Calculated properties

B4NAs3 in Pmm2; GFN1-xTB (tight binding) (remark: without LO-TO splitting); highest optical phonon frequency at Γ: 824 cm-1
Al2GeS in #122, -1.5% biaxial strain in the (110) plane; PBE0+SOC (remark: without LO-TO splitting); highest optical phonon frequency at Γ: 410 cm-1
CsBrF6 in #166, +2.25% biaxial strain in the (11-20) plane, other dimensions held; HISS+SOC (remark: without LO-TO splitting); highest optical phonon frequency at Γ: 619 cm-1; vs observed: unstrained CsBrF6 (R-3): highest zone-centre phonon = 562 cm⁻¹ (powder, Raman)
ordered Cs0.25Rb0.5K0.25H in #65; BEEF-vdW (remark: without LO-TO splitting); highest optical phonon frequency at Γ: 719 cm-1
MgSn2S2Se in #139; PBEsol (remark: without LO-TO splitting); highest optical phonon frequency at Γ: 265 cm-1
Ag2CuSiTe4 in #121, +3% uniaxial strain along [001]; PET-OMAD-S (machine-learned potential) (remark: without LO-TO splitting); highest optical phonon frequency at Γ: 324 cm-1
K2TlCl3 in #71, +0.5% biaxial strain in the (100) plane; HSE06 (remark: without LO-TO splitting); highest optical phonon frequency at Γ: 134 cm-1
CdI2-type SiS2, -0.5% uniaxial strain along [11-20]; HSE06+D3 (remark: without LO-TO splitting); highest optical phonon frequency at Γ: 598 cm-1; vs observed: unstrained SiS2 (bulk chain structure of edge-sharing tetrahedra, Ibam): highest zone-centre phonon = 630 cm⁻¹ (Raman)
L12 VRh3; HISS (remark: without LO-TO splitting); highest optical phonon frequency at Γ: 258 cm-1
D03 Fe3Al, +1% biaxial strain in the (001) plane; SevenNet-0 (machine-learned potential) (remark: without LO-TO splitting); highest optical phonon frequency at Γ: 335 cm-1
Mg2CuAlSe4 in #121, +3% biaxial strain in the (100) plane, other dimensions held; HSE06 (remark: without LO-TO splitting); highest optical phonon frequency at Γ: 336 cm-1
LaScZn4 in P6/mmm; HSE06 (remark: without LO-TO splitting); highest optical phonon frequency at Γ: 206 cm-1
ordered Mg0.4Cd0.6S0.6Se0.4 in #160; BLYP (remark: without LO-TO splitting); highest optical phonon frequency at Γ: 346 cm-1
ordered Mg0.6Hg0.4Se0.6Te0.4 in #8; PET-OMat-S (machine-learned potential) (remark: without LO-TO splitting); highest optical phonon frequency at Γ: 284 cm-1
CsOsF6 in R-3; r2SCAN (remark: without LO-TO splitting); highest optical phonon frequency at Γ: 674 cm-1
Ta2Si3C5 in P3m1, -2.25% uniaxial strain along [0001]; SevenNet-l3i5 (machine-learned potential) (remark: without LO-TO splitting); highest optical phonon frequency at Γ: 874 cm-1
Sr2Y2O5 in C2/m, on the lattice of Sr2Sc2O5; MACE-MPA-0 (machine-learned potential) (remark: without LO-TO splitting); highest optical phonon frequency at Γ: 680 cm-1
InAlSe3 in #161; PBEsol (remark: without LO-TO splitting); highest optical phonon frequency at Γ: 287 cm-1
CuAs3O8 in #12; PBEsol (remark: without LO-TO splitting); highest optical phonon frequency at Γ: 894 cm-1
ordered TaGe0.25Si1.75 in #25; SevenNet-l3i5 (machine-learned potential) (remark: without LO-TO splitting); highest optical phonon frequency at Γ: 435 cm-1
BaO in #194; PBEsol (remark: without LO-TO splitting); highest optical phonon frequency at Γ: 253 cm-1; vs observed: BaO (Fm-3m): highest zone-centre phonon = 146 cm⁻¹ (infrared TO mode)
BaO3 in Aea2; r2SCAN+D3(BJ) (remark: without LO-TO splitting); highest optical phonon frequency at Γ: 920 cm-1
InAlB2P4 in Pmm2, at 7.5 GPa; HSE06 (remark: without LO-TO splitting); highest optical phonon frequency at Γ: 714 cm-1
LaCd2 in #227; PET-OMat-S (machine-learned potential) (remark: without LO-TO splitting); highest optical phonon frequency at Γ: 159 cm-1
AsFCl2 in Cm, at 1.5 GPa; HSE06+D3(BJ) (remark: without LO-TO splitting); highest optical phonon frequency at Γ: 585 cm-1
CoIr3Sb4Te4 in #146, +2.4% biaxial strain in the (0001) plane, other dimensions held; PET-OMat-S (machine-learned potential) (remark: without LO-TO splitting); highest optical phonon frequency at Γ: 208 cm-1
BaMgHg2Al2 in #164; AM05 (remark: without LO-TO splitting); highest optical phonon frequency at Γ: 271 cm-1
HfTiMoCo in #99; PBEsol (remark: without LO-TO splitting); highest optical phonon frequency at Γ: 265 cm-1
ordered InP0.5As0.25Sb0.25 in #156, at 1 GPa; GFN1-xTB (tight binding) (remark: without LO-TO splitting); highest optical phonon frequency at Γ: 345 cm-1
ordered Si0.125Ge0.875 in #115, -2% uniaxial strain along [110]; GFN1-xTB (tight binding) (remark: without LO-TO splitting); highest optical phonon frequency at Γ: 316 cm-1
In2PbBr2I2 in #12, +2.4% biaxial strain in the (100) plane, other dimensions held; PBEsol (remark: without LO-TO splitting); highest optical phonon frequency at Γ: 110 cm-1
β-WO3 in #60, at 3 GPa; SevenNet-0 (machine-learned potential) (remark: without LO-TO splitting); highest optical phonon frequency at Γ: 1044 cm-1